First-principles data

crystal	space group	system	observed	functional	remark	result
tetragonal Rh₃Al	P4/mbm	neutral Rh-on-Al antisite defect (Rh_Al), 32-atom cell, Al-rich	-	MACE-MPA-0 (machine-learned potential)	-	formation energy 3.04 eV
tetragonal LaRhGa₄Si₂	P4/mmm	-	-	BEEF-vdW	-	density of states within about 0.4 eV of the Fermi level 0.381 states/eV per atom
Ca2AgCu2	C2/c	(010) surface, 11.1 Å film	-	AM05	-	density of states within about 0.2 eV of the Fermi level 0.535 states/eV per atom
LaZn2GaGe	Imm2	(010) surface, 6.4 Å film	-	hybrid DFT (HSE06)	-	calculated band gap 0.00 eV
MnSb2	Pa-3	-	MnSb2 (Pnnm): ordered moment 2.7 μB (for Mn, 4 K, powder neutron diffraction)	vdW-DF-cx	-	density of states within about 0.4 eV of the Fermi level 0.572 states/eV per atom; spin polarisation near the Fermi level -40.18 %; largest spin moment on one atom 3.092 μB
AlPt13Pd2	Amm2	middle pair	-	DFT (r2SCAN)	-	shortest distance between the two Al atoms 4.809 Å
monoclinic ordered CsPbI₀.₇₅Cl₂.₂₅	Pm	-	-	DFT (PBEsol)	-	energy of mixing from CsPbI3 and CsPbCl3 in the Pnma structure 13.76 meV/atom
tetragonal Nb₈Mn	I4/mmm	neutral Nb-site vacancy (V_Nb) (14-fold site), 27-atom cell	-	DFT (r2SCAN)	-	mean outward shift of the defect site's first shell of neighbours -0.032 Å; largest shift of a host atom 0.168 Å
(100)-oriented tetragonal SrZnSb₂ surface	I4/mmm	8.7 Å film	-	HISS	doubtful: it includes the strain energy of another functional's geometry	surface energy 0.49 J/m2
trigonal FeZn₂Al₆	P31m	Cd replacing Zn (Cd_Zn), 1 in 12	-	hybrid DFT (HSE06)	-	substitution energy 0.59 eV
Pt2PdCu3	P4/mmm	-	-	DFT (PBEsol)	-	elastic constant C33 224.5 GPa; elastic constant C44 101.9 GPa; Poisson's ratio (Hill average) 0.363; longitudinal speed of sound in a polycrystal 4.535 km/s; transverse speed of sound in a polycrystal 2.106 km/s; elastic Debye temperature 298.8 K
monoclinic Pb₆S₅Te	P2/m	Se replacing Te (Se_Te), 1 in 4	-	hybrid DFT (HSE06)	doubtful: it includes the strain energy of another functional's geometry	substitution energy -0.50 eV
(100)-oriented orthorhombic RuB surface	Immm	5.8 Å film	-	DFT (PBEsol)	-	work function 4.75 eV
Cd5HgSe4Te2	Cm	neutral Te interstitial, 36-atom cell, from the pure elements	-	hybrid DFT (HSE06)	-	formation energy 1.84 eV
tetragonal ordered In₀.₇₅Al₀.₂₅P	I4̄2m	Ga replacing In (Ga_In) (site 1 of 2), 1 in 12	-	MACE-MPA-0 (machine-learned potential)	-	substitution energy -0.27 eV
(010)-oriented orthorhombic Sc₆IrCo₅ surface	Cmmm	13.1 Å film	-	vdW-DF-cx	doubtful	work function 3.47 eV
PtS	P42/m	Hf substituting for Pt (site 1 of 3), 1 in 16	-	r²SCAN+SOC	doubtful: it includes the strain energy of another functional's geometry	substitution energy -1.47 eV
(100)-oriented orthorhombic ScPd₄Au surface	Cmmm	8.0 Å film	-	DFT (r2SCAN)	-	work function 4.55 eV
RbLi2YCl6	R-3	(11-20) surface, 6.5 Å film	-	hybrid DFT (HSE06)	-	ionization potential 7.93 eV
In3AlAs4	R-3m	neutral As vacancy (next to 3 Al and 3 In), 32-atom cell, from the pure elements	-	hybrid DFT (HSE06)	doubtful: it includes the strain energy of another functional's geometry	formation energy 0.18 eV
tetragonal IrPt₈	I4/mmm	-	-	DFT (PBEsol)	without LO-TO splitting	highest zone-center phonon 172 cm-1
(0001)-oriented trigonal Ti₆Sn₂O surface	P3̄m1	18.9 Å film	-	SOGGA	-	density of states within about 0.2 eV of the Fermi level 1.145 states/eV per atom
D022 VAl3	I4/mmm	Re substituting for Al (site 2 of 2), 1 in 27	-	optB86b-vdW	doubtful: it includes the strain energy of another functional's geometry	substitution energy 1.51 eV
BaPdO3	C2/m	-	-	DFT (r2SCAN)	-	volume 14.9 Å³/atom